With r²SCAN, we obtain for rocksalt NSc (Fm3̄m) (under biaxial strain of +1.5% in the (110) plane) (remark: without LO-TO splitting) a highest-frequency Γ mode without LO–TO splitting of 292 1/cm. Measurements on NSc (Fm-3m) find a highest zone-centre phonon of 340.7 cm⁻¹ (film, spectroscopic ellipsometry). Calculations on Rb5AuO2Te (P4/mmm) with GGA-PBEsol yield a formation enthalpy of -1.05 eV atom⁻¹. Calculations on ScZr₄ (I4/m) with rev-vdW-DF2 (remark: doubtful: it includes the strain energy of another functional's geometry) yield a formation enthalpy of 0.03 eV atom⁻¹. Calculations on Cl₃KRb₂ (P3̄m1) with HSE yield a calculated band gap Eg of 6.25 eV. Calculations on C₃Nb₂Ta (P6̄m2) with WC yield a calculated band gap Eg of 0.00 eV. With HSE, we obtain for AlGa₂In₄P₇ (Imm2) a mean In–neighbor distance (4 nearest neighbors) of 2.540 Å. With DD-RSH-CAM, we obtain for Mg2ZnO3 (Immm) (at 8 GPa) a calculated band gap Eg of 6.85 eV. With r²SCAN, we obtain for AlGaTa₄ (I422) (remark: doubtful) a ρ(300 K) of 56.5 μΩ·cm. Calculations on Ag₂Cu (P4/nmm) with HSEsol yield a min. optical phonon freq. at Γ (imag. as negative) of 64.73 1/cm. Calculations on AlAs₃Ga₄N₂ (R3m) (under biaxial strain of +0.5% in the (0001) plane) with r²SCAN yield an out-of-plane strain ε⊥ for the (0001) orientation of -0.243 %. Calculations on Be₂CdSe₄Te₂Zn₃ (P1) with HSE yield a calculated band gap Eg of 2.37 eV. Calculations on Hg₃STe₄Zn₂ (Cm) with r²SCAN yield a crystal density of 6.942 g/cm^3, a ⟨dNN⟩ of 2.604 Å, an a of 22.98 Å, a cell length b of 4.426 Å, a c-axis length of 6.226 Å and a lattice angle β of the conventional cell of 105.6 degrees. Calculations on Al₂As₄In₄NSb (Pm) (+1.5% axial strain along [100] at fixed cross-section) with GGA-PBEsol yield a min. optical phonon freq. at Γ (imag. as negative) of 34.49 1/cm. With r²SCAN, we obtain for As₂In₆P₃Sb (P3m1) a min. optical phonon freq. at Γ (imag. as negative) of 27.25 1/cm, an isotropic average of the lattice thermal conductivity tensor at 300 K of 14.91 W/(m K), a lattice thermal conductivity perpendicular to the c axis at 300 K of 16.75 W/(m K) and a direction-averaged lattice contribution to the thermal conductivity at 300 K with every element isotopically pure of 14.95 W/(m K). With r²SCAN+SOC, we obtain for AgN₂SiTi₄ (P6̄m2) a formation enthalpy of -1.17 eV atom⁻¹. Calculations on Fe4Co5 (I4/mmm) (on the lattice of Fe4Pd5) with EAM (force field) (remark: without LO-TO splitting) yield a highest-frequency Γ mode without LO–TO splitting of 172 1/cm. With GGA-PBEsol, we obtain for CNbV₂ (Cmcm) a DOS within ~0.2 eV of EF of 0.516 states/eV per atom. With r²SCAN, we obtain for AlTi₂ (P6₃/mmc) an elastic tensor component C33 of 245.0 GPa, an elastic tensor component C44 of 76.65 GPa, a VRH Poisson's ratio of 0.243, a speed of sound (longitudinal, polycrystalline) of 7.367 km/s, a polycrystalline shear wave velocity of 4.292 km/s and an elastic Debye temperature θD of 557.3 K. With GGA-PBEsol, we obtain for MnNi₂Sc₂Sn (P3̄m1) (constrained to the Sc₂MnRu₂Sn lattice) a min. optical phonon freq. at Γ (imag. as negative) of 83.56 1/cm. With PBEsol+D3(BJ), we obtain for Cs2K2CdP2 (R-3m) (remark: doubtful: it includes the strain energy of another functional's geometry) a formation enthalpy of -0.32 eV atom⁻¹. Calculations on Zr3Nb3SiAs2 (P-62m) with SevenNet-0 (machine-learned potential) yield a bulk elastic modulus of 139 GPa. Calculations on LiNbO2 (R3m) with LDA yield an atomic volume of 9.2 Å3/atom. Measurements on LiNbO2 (P63/mmc) find a volume of 9.66 Å³/atom (diffraction). With PET-MAD-S 1.6 (machine-learned potential), we obtain for RuTiV₂ (Immm) (remark: without LO-TO splitting) a highest-frequency Γ mode without LO–TO splitting of 321 1/cm. With r²SCAN, we obtain for GeMg₄Se₅ (I4/m) (under biaxial strain of +1.5% in the (001) plane) an E(ε) − E(0) of 4.147 meV/atom and a mean in-plane stress (negative in compression) of 2.029 GPa.